{"formula": "K2InCl3", "sg": "Cmmm", "xc": "DFT (r2SCAN)", "electronic dielectric permittivity εel (r2SCAN meta-GGA)": 3.49}
{"formula": "InAlSe3", "sg": "R3m", "xc": "DFT (r2SCAN)", "electronic dielectric permittivity εel (r2SCAN meta-GGA)": 6.65}
{"formula": "ZnTh2TiP2N8", "sg": "C2", "xc": "DFT (r2SCAN)", "electronic dielectric permittivity εel (r2SCAN meta-GGA)": 7.92}
{"formula": "ZnAlPSe", "sg": "Pmc21", "xc": "DFT (r2SCAN)", "electronic dielectric permittivity εel (r2SCAN meta-GGA)": 6.74}
{"formula": "Be(BF4)2", "sg": "Cc", "xc": "DFT (r2SCAN)", "electronic dielectric permittivity εel (r2SCAN meta-GGA)": 1.70}
{"formula": "K2AgBi", "sg": "Cmcm", "xc": "DFT (r2SCAN)", "electronic dielectric permittivity εel (r2SCAN meta-GGA)": 7.41}
{"formula": "NaAs", "sg": "P21/c", "xc": "DFT (r2SCAN)", "electronic dielectric permittivity εel (r2SCAN meta-GGA)": 8.44}
{"formula": "Na3Al(BO3)2", "sg": "P-3m1", "xc": "DFT (r2SCAN)", "electronic dielectric permittivity εel (r2SCAN meta-GGA)": 2.48}
{"formula": "ScSeI", "sg": "Pmmn", "xc": "DFT (r2SCAN)", "electronic dielectric permittivity εel (r2SCAN meta-GGA)": 6.22}
{"formula": "Be4TeSe3", "sg": "I-42m", "xc": "DFT (r2SCAN)", "electronic dielectric permittivity εel (r2SCAN meta-GGA)": 6.00}
{"formula": "Ag2TeSe2S", "sg": "Cc", "xc": "DFT (r2SCAN)", "electronic dielectric permittivity εel (r2SCAN meta-GGA)": 9.76}
{"formula": "K2GeO3", "sg": "Cmc2_1", "xc": "DFT (r2SCAN)", "electronic dielectric permittivity εel (r2SCAN meta-GGA)": 2.52}
{"formula": "BPO4", "sg": "Cc", "xc": "DFT (r2SCAN)", "electronic dielectric permittivity εel (r2SCAN meta-GGA)": 2.46, "observed": "BPO4 (tetragonal I-4): electronic permittivity 2.7 (single crystal, in the basal plane, 300 K, FTIR reflectivity)"}
{"formula": "orthorhombic BaCu2S2", "xc": "DFT (r2SCAN)", "electronic dielectric permittivity εel (r2SCAN meta-GGA)": 7.96}
{"formula": "K3VO4", "sg": "P2_13", "xc": "DFT (r2SCAN)", "electronic dielectric permittivity εel (r2SCAN meta-GGA)": 2.68}
{"formula": "NaBC", "sg": "P-6m2", "xc": "DFT (r2SCAN)", "electronic dielectric permittivity εel (r2SCAN meta-GGA)": 7.76}
{"formula": "Ba2AgO2Cl", "sg": "R-3m", "xc": "DFT (r2SCAN)", "electronic dielectric permittivity εel (r2SCAN meta-GGA)": 3.55}
{"formula": "Cs3Er2Sb3", "sg": "Cmcm", "xc": "DFT (r2SCAN)", "electronic dielectric permittivity εel (r2SCAN meta-GGA)": 6.43}
{"formula": "BiGaO3", "sg": "Cm", "xc": "DFT (r2SCAN)", "electronic dielectric permittivity εel (r2SCAN meta-GGA)": 5.17}
{"formula": "Na4HgP2", "sg": "R-3m", "xc": "DFT (r2SCAN)", "electronic dielectric permittivity εel (r2SCAN meta-GGA)": 5.30}
{"formula": "α-BaAlF5", "xc": "DFT (r2SCAN)", "electronic dielectric permittivity εel (r2SCAN meta-GGA)": 2.17}
{"formula": "fluoroperovskite CsCaF3", "xc": "DFT (r2SCAN)", "electronic dielectric permittivity εel (r2SCAN meta-GGA)": 2.27}
{"formula": "CsYS2", "sg": "P63/mmc", "xc": "DFT (r2SCAN)", "electronic dielectric permittivity εel (r2SCAN meta-GGA)": 4.62}
{"formula": "Li2YScO4", "sg": "P2/c", "xc": "DFT (r2SCAN)", "electronic dielectric permittivity εel (r2SCAN meta-GGA)": 3.74}